Simulation summary

Mg2AuAg (space group Fm-3m, cubic), (111) in-plane biaxial strain of -1.5% by PET-OMAD-S (machine-learned potential) -> mean atomic volume 17.0 Å3/atom
WMo3N4 (space group P-6m2) by PET-MAD-S 1.6 (machine-learned potential) -> mean atomic volume 10.1 Å3/atom
Pb6S3Se2Te (space group P4/mmm) by PBE -> mean atomic volume 30.1 Å3/atom
MgHgZn2S4 (space group P3m1, trigonal), P3m1 ordered phase, 40% dissimilar pairs by SevenNet-l3i5 (machine-learned potential) -> mean atomic volume 22.6 Å3/atom
AlCu (space group R-3m), +0.8% biaxial strain in the (10-10) plane by PBE -> mean atomic volume 13.9 Å3/atom [expt.: unstrained AlCu (C2/m): volume = 14.03 Å³/atom (diffraction)]
W3Mo2 (space group Fmmm), -1.2% biaxial strain in the (100) plane by PET-OMAD-S (machine-learned potential) -> mean atomic volume 15.4 Å3/atom
ZrTi3Si3Ge (space group Pm, monoclinic), (001) in-plane biaxial strain of +1.2% by MACE-MPA-0 (machine-learned potential) -> mean atomic volume 16.0 Å3/atom
cubic perovskite KNiF3 by PBEsol -> mean atomic volume 12.6 Å3/atom
PbZnTe2 (space group P-4m2, tetragonal) by PBEsol -> mean atomic volume 35.8 Å3/atom
NdAlO3 perovskite (space group R-3c, rhombohedral) by PET-OMat-S (machine-learned potential) -> mean atomic volume 10.9 Å3/atom [expt.: volume = 10.69 Å³/atom (diffraction)]
alpha-alane (AlH3), (0001) in-plane biaxial strain of -2.4% by LDA -> mean atomic volume 7.5 Å3/atom [expt.: unstrained AlH3 (Pnnm): volume = 9.52 Å³/atom (293 K, diffraction)]
Pb6PAs3 (space group R-3m), +1.5% biaxial strain in the (0001) plane by PBEsol -> mean atomic volume 32.5 Å3/atom
NbN (space group Fm-3m) by LDA -> mean atomic volume 10.4 Å3/atom [expt.: volume = 10.52 Å³/atom (diffraction)]
EuZnSi (space group Immm, orthorhombic) by PBEsol -> mean atomic volume 20.5 Å3/atom [expt.: EuZnSi (P63/mmc): volume = 23.02 Å³/atom (diffraction)]
Sc2Ge2Te5 (space group P-3m1, trigonal) by rev-vdW-DF2 -> mean atomic volume 28.5 Å3/atom
BaSrTi2O6 (space group P4/mmm, tetragonal), P = 3 GPa by rigid-ion Morse (force field) -> mean atomic volume 12.2 Å3/atom
PbSi5Ge6 (space group P3m1, trigonal) by PBE -> mean atomic volume 23.6 Å3/atom
B5AlSb6 (space group P3m1, trigonal) by r2SCAN -> mean atomic volume 19.7 Å3/atom
TaSi3C4 (space group P3m1, trigonal) by PET-MAD-S 1.6 (machine-learned potential) -> mean atomic volume 11.3 Å3/atom
HgZn7SeTe7 (space group Pm, monoclinic) by Stillinger-Weber (force field) -> mean atomic volume 28.2 Å3/atom
Sr4RuIrO8 (space group C2/m, monoclinic), (010) in-plane biaxial strain of -2% by SevenNet-0 (machine-learned potential) -> mean atomic volume 14.0 Å3/atom
Ba2Sn3 (space group Immm, orthorhombic), (010) in-plane biaxial strain of +0.8% by PBEsol -> mean atomic volume 34.9 Å3/atom
antifluorite Na2S, (001) in-plane biaxial strain of +1% by PBE+D3(BJ) -> mean atomic volume 22.5 Å3/atom [expt.: unstrained Na2S (Fm-3m): volume = 23.39 Å³/atom (diffraction)]
delafossite AuAlO2 (space group R-3m, rhombohedral) by MACE-MPA-0 (machine-learned potential) -> mean atomic volume 11.5 Å3/atom
SrSc2PbO6 (space group P4/mmm, tetragonal), P = 3 GPa by PBEsol -> mean atomic volume 13.4 Å3/atom
ScRuGe (space group P-62m, hexagonal), (0001) in-plane biaxial strain of -2.4% by PET-OMat-S (machine-learned potential) -> mean atomic volume 16.3 Å3/atom
LaPt3Ga2 (space group P6/mmm, hexagonal), (0001) in-plane biaxial strain of +2% by PBEsol -> mean atomic volume 18.4 Å3/atom
HfZrNbN3 (space group Imm2, orthorhombic), uniaxially strained by -2% along [100] by PET-MAD-S 1.6 (machine-learned potential) -> mean atomic volume 11.5 Å3/atom
SiC (space group Imm2, orthorhombic), (001) in-plane biaxial strain of -1.5% by PET-OMat-S (machine-learned potential) -> mean atomic volume 10.8 Å3/atom [expt.: unstrained SiC (24-layer polytype, R3m): volume = 10.37 Å³/atom (diffraction)]
wurtzite AlSb (space group P63mc) by PBE -> mean atomic volume 30.2 Å3/atom [expt.: AlSb (F-43m): volume = 28.86 Å³/atom (diffraction)]
ordered In0.5Al0.5P (space group P-4m2, tetragonal) by PBEsol -> mean atomic volume 22.8 Å3/atom
SnCdO2 (space group P4mm) by vdW-DF -> mean atomic volume 19.6 Å3/atom